{"compound": "LaMg2 intermetallic", "space_group": "P63/mmc", "method": "DFT-PBEsol", "mean atomic volume [Å³/atom]": 27.3, "observed": "LaMg2 (Fd-3m): volume 28.49 Å³/atom (295 K, diffraction)"}
{"compound": "ordered Sn0.25Ge0.375Si0.375", "space_group": "Pm", "method": "DFT-PBE", "mean atomic volume [Å³/atom]": 25.2}
{"compound": "In8P3As2Sb3", "space_group": "Pm", "system": "biaxial ε∥ = -3%, (100) plane", "method": "SevenNet-0 (machine-learned potential)", "mean atomic volume [Å³/atom]": 29.9}
{"compound": "Hf4CoIr3Sb4", "space_group": "P-43m", "system": "-1.5% uniaxial strain along [111]", "method": "MACE-MPA-0 (machine-learned potential)", "mean atomic volume [Å³/atom]": 20.4}
{"compound": "ordered Sn0.75Ge0.25O2", "space_group": "P2", "method": "rSCAN", "mean atomic volume [Å³/atom]": 11.1}
{"compound": "MgAg6 intermetallic", "space_group": "I4/mmm", "system": "under uniaxial strain of +1% in the [100] direction", "method": "vdW-DF-cx", "mean atomic volume [Å³/atom]": 17.3}
{"compound": "lanthanum iridium silicide (LaIr3Si2)", "space_group": "P6/mmm", "system": "external pressure of 2.5 GPa", "method": "DFT (r2SCAN)", "mean atomic volume [Å³/atom]": 16.6}
{"compound": "hafnium platinum sulfide (HfPtS4)", "space_group": "P2/m", "system": "under uniaxial strain of -4.5% in the [001] direction", "method": "DFT (LDA)", "mean atomic volume [Å³/atom]": 18.6}
{"compound": "CSi7", "space_group": "Cm", "method": "PET-OMAD-S (machine-learned potential)", "mean atomic volume [Å³/atom]": 17.2}
{"compound": "barium lanthanum cadmium oxide (Ba2La2CdO6)", "space_group": "I4/mmm", "method": "PET-OMat-S (machine-learned potential)", "mean atomic volume [Å³/atom]": 19.3}
{"compound": "Bi4O4SeTe", "space_group": "C2/m", "system": "under uniaxial strain of -1.5% in the [001] direction", "method": "MACE-MPA-0 (machine-learned potential)", "mean atomic volume [Å³/atom]": 19.7}
{"compound": "Hg4SSeTe2", "space_group": "P3m1", "method": "DFT-PBE", "mean atomic volume [Å³/atom]": 32.8}
{"compound": "indium gallium aluminum phosphide (InGaAlP3)", "space_group": "P3m1", "system": "biaxial ε∥ = -1%, (0001) plane", "method": "DFT-PBEsol", "mean atomic volume [Å³/atom]": 21.6}
{"compound": "barium titanium oxide (BaTiO3)", "space_group": "P63/mmc", "method": "rigid-ion Morse (force field)", "mean atomic volume [Å³/atom]": 15.5, "observed": "BaTiO3 (R3m): volume 12.84 Å³/atom (diffraction)"}
{"compound": "barium gold selenide (BaAu2Se2)", "space_group": "I4/mmm", "method": "DFT (LDA)", "mean atomic volume [Å³/atom]": 23.2}
{"compound": "CoNa2GeO4", "space_group": "Pmn21", "system": "non-spin-polarized", "method": "WC", "mean atomic volume [Å³/atom]": 13.1, "observed": "CoNa2GeO4 (Pc): volume 13.38 Å³/atom (diffraction)"}
{"compound": "CdInAlO4", "space_group": "R3m", "method": "DFT-PBEsol", "mean atomic volume [Å³/atom]": 12.2}
{"compound": "Ta", "space_group": "Im-3m", "method": "WC", "mean atomic volume [Å³/atom]": 17.8, "observed": "volume 18.01 Å³/atom (diffraction)"}
{"compound": "ZrPbO2Se", "space_group": "P4/mmm", "method": "DFT-PBE", "mean atomic volume [Å³/atom]": 19.3}
{"compound": "SnSi3C2Ge2", "space_group": "Cmm2", "system": "external pressure of 5 GPa", "method": "DFT-PBEsol", "mean atomic volume [Å³/atom]": 15.6}
{"compound": "Sn2CSi5", "space_group": "Cmm2", "method": "DFT (r2SCAN)", "mean atomic volume [Å³/atom]": 20.4}
{"compound": "W2GeSi3", "space_group": "C2/m", "method": "SevenNet-0 (machine-learned potential)", "mean atomic volume [Å³/atom]": 14.1}
{"compound": "TiTaGe2Si2", "space_group": "C2", "method": "PET-OMat-S (machine-learned potential)", "mean atomic volume [Å³/atom]": 15.4}
{"compound": "calcium manganese oxide (CaMn6O8)", "space_group": "Fm-3m", "method": "PBE+U", "mean atomic volume [Å³/atom]": 15.1}